- ThSe [P4/nmm]: r²SCAN bulk modulus 102 GPa [measured: ThSe (Fm-3m): bulk modulus 125 GPa (high-pressure X-ray diffraction)]
- MgCdZn2S4 [I-4]: r²SCAN+rVV10 bulk modulus 71 GPa
- Ag3ZrTe4 [P-43m]: r²SCAN bulk modulus 16 GPa
- LiTi4O8 [Cm, no. 8]: r²SCAN bulk modulus 187 GPa
- K3Au7 [Cmmm, no. 65]: r²SCAN bulk modulus 57 GPa
- tetragonal Mn2B: r²SCAN bulk modulus 219 GPa
- MnSnO4 [I41md, no. 109]: r²SCAN bulk modulus 222 GPa
- PdSbAs [P213, no. 198]: r²SCAN bulk modulus 108 GPa
- PdGe2 [Pnnm]: r²SCAN bulk modulus 113 GPa
- Hf2RuAl3 [P63/mmc, no. 194]: r²SCAN bulk modulus 155 GPa
- HfTiSi4 [Amm2, no. 38]: r²SCAN bulk modulus 135 GPa
- ScNi5 [P6/mmm, no. 191]: r²SCAN bulk modulus 178 GPa